{"formula": "amorphous HfO2 on amorphous InGa3Zn2O8", "case": "O atom (bonded to 2 Ga at 1.79 to 2.01 Å and 1 In at 2.14 Å; 3.7 Å from the defect's centre; 2.4 Å into the amorphous InGa3Zn2O8 from the interface) at an O vacancy (charge 0; 4.1 Å into the amorphous InGa3Zn2O8 from the interface) in a stack", "xc": "PBEsol ΔSCF on HSE06 geometries", "remark": "atoms' shifts narrowly missed their lab check; one small model of the interface; includes a wider rearrangement of the stack", "O 1s chemical shift relative to the same atom in the absence of the defect [eV]": -0.35, "initial-state O 1s binding energy shift relative to the same atom in the defect-free structure [eV]": -0.12, "final-state (screening) contribution to the O 1s binding energy shift relative to the same atom in the defect-free structure [eV]": -0.23}
{"formula": "bixbyite In2O3", "sg": "Ia-3", "case": "fluorine–fluorine complex (F_O–F_i), in its lowest form at each charge", "xc": "hybrid DFT (HSE06)", "remark": "the supercell may bias an open shell's anisotropy; not checked against measurements", "biaxial strain coefficient of the defect formation energy ((001) plane, tensile positive), lowest value over all orientations, charge state +1, Fermi energy at the valence-band edge [meV/%]": -128, "upper bound over defect orientations of the formation energy change per unit tensile biaxial strain in the (001) plane, charge +1, Fermi level at VBM [meV/%]": -87, "dE_f/dε for uniaxial stress ∥ [110] (ε > 0 in tension, q = +1, EF = E_VBM, min. over orientations) [meV/%]": -85, "upper limit over orientations of the formation energy vs. tensile strain slope, uniaxial stress along [110], charge +1, Fermi energy at the valence band edge [meV/%]": -1}
{"formula": "the gas-phase dissociative electron attachment e⁻ + Et2O → CH3CH2OCH2 + CH3⁻", "case": "parent molecule: diethyl ether", "xc": "r²SCAN-D4//ωB97X-D3(BJ)", "remark": "not checked against measurements", "minimum energy thermochemically required for the reaction at 0 K [eV]": 3.46}
{"formula": "P-doped Si3Ge (P-4m2) with 4.17% of the Si sites substituted (1.5×10²¹ cm⁻³)", "case": "ordered alloy, periodic array of neutral dopants, site beside 4 Si, at the undoped r2SCAN lattice, site symmetry -42m, no spin-orbit coupling", "xc": "LAK on r²SCAN geometries", "remark": "not checked against measurements; another form is close in energy, and other methods may prefer it", "doped-to-undoped band velocity ratio at the Fermi surface, corrected for supercell band folding": 0.96, "spectral weight of the band crossing EF after unfolding [%]": 95, "relative P weight in the band's Fermi-surface states [%]": 5.6, "Fermi-surface band character from the original atom on the dopant site, before substitution [%]": 2.2}
{"formula": "NH2/NH-terminated amorphous Si3N4 (4.3 NH2/nm², 4.3 NH/nm²)", "case": "reaction N-H* + WF6 → N-WF5* + HF at a full inhibitor layer of acetic acid (bound by AcOH + NH2* → C2H3O2* + NH3; 4.3 per nm²), less one molecule per cell,, 1.16 nm² cell, gas at 10 Pa", "xc": "transition-state theory on r²SCAN+rVV10", "remark": "not checked against measurements; its edge-sharing tetrahedra may be unusually reactive; one patch of a glass that a learned potential made; the slab has a lower form; with estimated vibrations", "base-10 logarithm of the per-site net rate in s⁻¹ at 250 °C, assuming no competing reactions": -4.1, "base-10 logarithm of the per-site net rate in s⁻¹ at 400 °C, assuming no competing reactions": -3.2, "base-10 logarithm of the per-site net rate in s⁻¹ at 550 °C, assuming no competing reactions": -2.6}
{"formula": "a-In–Ga–Zn–O with cation ratio In:Ga:Zn = 1:1:2", "case": "O atom (bonded to 1 Ga and 2 Zn; 3.25 Å from the defect) at an O vacancy holding two H (charge +2; as one H on metal and a hydroxyl; the missing O was bonded to 2 In and 2 Zn; nearest metals Zn at 1.8 Å, In at 2.1 Å, In at 2.4 Å, Zn at 3.0 Å and Ga at 3.4 Å)", "xc": "HSE06 on r²SCAN geometries", "remark": "such values missed their lab check; a learned potential made the glass", "C_Q (e²qQ/h) of ¹⁷O [MHz]": 3.53}
{"formula": "bare W(110) surface", "case": "tetrakis(tert-butoxo)hafnium adsorbed on a full inhibitor layer of (dimethylamino)trimethylsilane (bound by SiMe3(NMe2) → SiC5H14N* + ½ H2; 2.0 per nm²), less one molecule per cell,, 1.48 nm² cell, gas at 10 Pa", "xc": "transition-state theory on optB88-vdW//r²SCAN+rVV10", "remark": "not checked against measurements; with estimated vibrations", "common logarithm of the fraction of sites occupied by the intact molecule at equilibrium at 250 °C, disregarding reactions": -2.2}
{"formula": "amorphous Ga-Zn-O with Ga:Zn = 1:1", "case": "O atom (neighbours Ga at 1.81 Å (which has 4 O), Zn at 1.99 Å (4 O), Zn at 2.01 Å (3 O); 2.86 Å from the defect) at an O vacancy holding one H (charge 0; as H on metal; the missing O was bonded to 1 Ga and 3 Zn; nearest metals Ga at 1.9 Å, Zn at 2.4 Å, Zn at 2.6 Å, Ga at 2.8 Å and Zn at 2.9 Å)", "xc": "HSE06 on r²SCAN geometries", "remark": "a learned potential made the glass; this form is never the stable one in HSE06", "atomic s spin population ρs in the PAW sphere [electrons]": 0.005, "spin-up minus spin-down p occupancy of the atom's PAW sphere [electrons]": 0.064}
{"formula": "ε-ZrH2", "sg": "I4/mmm", "xc": "RPBE", "lattice constant a [angstrom]": 3.551, "c lattice constant [angstrom]": 4.454, "measured": "a = 3.506, c = 4.455 Å (diffraction)"}
{"formula": "Mg-Ti co-doped wurtzite Al0.67Sc0.33N with 4.17% Mg and 4.17% Ti on the cation sites", "case": "stress-free, one quasi-random Al28Sc16Ti2Mg2N48 cell", "xc": "r²SCAN+rVV10", "remark": "this method missed its lab check", "high-frequency dielectric constant perpendicular to the c axis": 5.13, "out-of-plane optical dielectric constant (parallel to c)": 5.44}
{"formula": "N1 Zr1", "sg": "Fm-3m", "case": "C_i migration, at rest C takes a site of N and pushes that atom out", "xc": "PBEsol + harmonic transition-state theory on rescaled r²SCAN geometries and vibrations", "remark": "not checked against measurements; most of the impurity would be trapped at vacancies, so a measured diffusivity would be lower", "log10 diffusivity (m²/s, T = 100 °C)": -36.3, "log10 diffusivity (m²/s, T = 400 °C)": -23.2, "log10 diffusivity (m²/s, T = 800 °C)": -17.1, "diffusion activation energy Q (from the slope of the Arrhenius plot at 400 °C) [eV]": 2.18, "common logarithm of the diffusion frequency factor D₀ in m²/s at 400 °C": -6.8}
{"formula": "Pca2_1 HfO2 (011) slab in vacuum (16 cation layers)", "case": "polar axis c, bare, faces named by its polarization as cut", "xc": "r²SCAN+rVV10", "remark": "not checked against measurements; the film left that phase as it relaxed, and what it became depends on the search; the phase may yet survive in DFT; a lower form may have been missed", "avg. cation Bader charge, cation layer no. 7 from positive polar face [e]": 2.65, "avg. cation Bader charge, cation layer no. 8 from positive polar face [e]": 2.65, "avg. cation Bader charge, cation layer no. 9 from positive polar face [e]": 2.65, "avg. cation Bader charge, cation layer no. 10 from positive polar face [e]": 2.65, "avg. cation Bader charge, cation layer no. 11 from positive polar face [e]": 2.65, "avg. cation Bader charge, cation layer no. 12 from positive polar face [e]": 2.65}
{"formula": "bare Co(0001) surface", "case": "reaction HfCl4 → HfCl3* + Cl* at a full inhibitor layer of ethanol (bound by EtOH → C2H5O* + ½ H2; 5.4 per nm²), less one molecule per cell,, 1.47 nm² cell", "xc": "rev-vdW-DF2//r²SCAN+rVV10", "remark": "not checked against measurements; the inhibitors move aside, over an unknown barrier; the reference layer relaxed to a lower form", "reaction energy before product desorption, relative to the separated reactants [eV]": -1.32}
{"formula": "Tl-doped Si (Fd-3m, 7.7×10²⁰ cm⁻³, 1.56 at.% substitutional Tl)", "case": "periodic array of neutral dopants, at the undoped r2SCAN lattice, no spin-orbit coupling", "xc": "DFT (r2SCAN)", "remark": "not checked against measurements", "distance of EF below the VB edge [eV]": 0.229, "depth of EF below the CB edge [eV]": 0.821}
{"formula": "one S atom on free-standing pristine hexagonal bilayer SiO2", "xc": "transition-state theory on r²SCAN+rVV10", "remark": "not checked against measurements; the atom probably desorbs more easily than it passes; rough, by a factor of ten or more; no tunnelling", "decadic logarithm of the rate coefficient in s⁻¹ for surmounting the through-sheet barrier from the landing site at 25 °C": 1.1, "log10 of the prefactor for crossing the barrier through the sheet in s⁻¹ (from where it lands, 25 °C)": 10.9, "decadic logarithm of the rate coefficient in s⁻¹ for surmounting the through-sheet barrier from the landing site at 400 °C": 6.6, "log10 of the prefactor for crossing the barrier through the sheet in s⁻¹ (from where it lands, 400 °C)": 10.9}
{"formula": "(110) face of molybdenum with a half monolayer of atomic oxygen adsorbed in threefold hollow positions (2×1 periodicity)", "case": "tetrakis(dimethylamido)hafnium adsorbed, 1.12 nm² cell", "xc": "r²SCAN+rVV10", "remark": "the adsorbed molecule has a nearly broken bond", "minimum interatomic distance between Hf of the adsorbed molecule and O of the substrate surface [angstrom]": 2.19, "minimum interatomic distance between N of the adsorbed molecule and Mo of the substrate surface [angstrom]": 2.30, "maximum relative elongation of the molecule's Hf–N bonds on adsorption [%]": 20, "net Bader charge of the adsorbed molecule [e]": 0.29}